Sr2Ag2TiSe5 [C2/m, no. 12]
functional: optPBE-vdW
average DOS within approximately ±0.2 eV of the Fermi level: 0.111 states/eV per atom

TiCoGe [P63/mmc, no. 194]
functional: TM
average DOS within approximately ±0.2 eV of the Fermi level: 0.849 states/eV per atom
energy relative to the P-62m phase: 59.52 meV/atom

Ti4ZnRh [P4/nmm], at 16 GPa
functional: r2SCAN meta-GGA
volume change: -8.776 %

BaCaAg2As2 [P-3m1]
functional: PET-OMat-S (machine-learned potential)
Hill-averaged shear modulus GH: 27.26 GPa
Hill-averaged Young's modulus: 68.90 GPa
elastic stiffness constant C11: 113.1 GPa
elastic stiffness constant C12: 42.89 GPa
elastic stiffness constant C13: 27.31 GPa
elastic stiffness constant C33: 53.39 GPa

Hf3TaSn2 [P-3m1]
functional: PET-OMAD-S (machine-learned potential)
lowest optical-branch frequency at the BZ center (negative for an imaginary mode): 59.11 cm-1

Au2Al3Zn [Pn-3m, no. 224]
functional: HSE06 hybrid DFT
incompressibility: 106 GPa

Ba2IrAuIn4 [Amm2, no. 38]
functional: r2SCAN meta-GGA
average DOS within approximately ±0.2 eV of the Fermi level: 0.496 states/eV per atom

2H-YCuO2 [P63/mmc, no. 194], -1.5% biaxial strain in the (0001) plane
functional: G0W0+BSE
median photon energy of the optical transitions: 5.969 eV

GdYIn2Al4 [P4/mmm, no. 123]
functional: HSE06 hybrid DFT
elastic stiffness constant C13: 34.83 GPa
elastic stiffness constant C33: 144.2 GPa
elastic stiffness constant C44: 52.36 GPa
maximum local spin moment: 7.154 μ_B
ν (Hill average): 0.199
longitudinal acoustic velocity (polycrystalline average): 4.960 km/s

CdS [R3m]
functional: r2SCAN meta-GGA
me*: 0.16 mₑ
expt.: CdS (P63mc): electron mass = 0.21 m_e (average weighted mass)

BaSr3SeTe3 [Amm2, no. 38], +1% biaxial strain in the (010) plane
functional: DFT-LDA
hole conductivity effective mass (directional harmonic mean): 0.374 mₑ

AgCo2Sn4 [R-3m, no. 166]
functional: PET-OMat-S (machine-learned potential)
formation energy: -0.04 eV per atom

In2Al6As7Bi [P3m1, no. 156]
functional: DFT (PBEsol)
average DOS within approximately ±0.4 eV of the Fermi level: 0.158 states/eV per atom

CaAu2GeS2Se2 [C2, no. 5], +2.4% biaxial strain in the (100) plane
functional: HSE06+D3
longest center-to-vertex distance in the Au coordination polyhedron: 2.443 angstrom
perpendicular strain ε⊥ along the (100) normal: -3.179 %

Ti2MnPt2CuMg2 [P-4m2, no. 115]
functional: HSE06 hybrid DFT
formation energy: -0.40 eV per atom

Magnéli phase V8O15, +0.75% uniaxial strain along [010]
functional: r2SCAN meta-GGA
average DOS within approximately ±0.4 eV of the Fermi level: 0.400 states/eV per atom
spin polarization ratio near the Fermi energy: 99.82 %
maximum local spin moment: 1.209 μ_B
energy relative to the unstrained structure: 0.436 meV/atom
uniaxial stress (tension positive): 2.149 GPa

Hf2ZrSe3Te3 [P3m1, no. 156]
functional: r2SCAN+rVV10
a-axis length: 3.850 angstrom
unit-cell parameter c: 19.64 angstrom
density ρ: 7.034 g/cm3
mean nearest-neighbor separation: 2.771 angstrom

Fe2Pt7 [P-62m, no. 189]
functional: PET-OMat-S (machine-learned potential)
remark: without LO-TO splitting
highest phonon wavenumber at q = 0 (without LO–TO splitting): 224 cm-1

B2 IrAl, at 4 GPa
functional: r2SCAN meta-GGA
average DOS within approximately ±0.2 eV of the Fermi level: 0.241 states/eV per atom
average Fermi velocity: 4.809 10⁵ m/s

TiV2Ta3Ge3 [Amm2, no. 38], +2.25% shear strain between [001] and [100]
functional: r2SCAN meta-GGA
total magnetic moment per atom: 0.35 μ_B/atom

Hf3ZrO8 [P-42m, no. 111]
functional: DFT (PBEsol)
calculated bandgap: 4.36 eV

famatinite-type In3GaAs4, -1.5% uniaxial strain along [001]
functional: CAM-B3LYP
calculated bandgap: 2.57 eV
expt.: unstrained In0.75Ga0.25As (alloy, F-43m): band gap = 0.57 eV (12 K, band-to-band photoluminescence peak)

Tl2VSCl5 [I4mm, no. 107], on the lattice of Tl2TaSCl5
functional: rMS-RPBEl
remark: doubtful
hole conductivity effective mass (directional harmonic mean): 3.817 mₑ

IrCo6Pt5 [Cmmm, no. 65]
functional: r2SCAN meta-GGA
total magnetic moment per atom: 1.27 μ_B/atom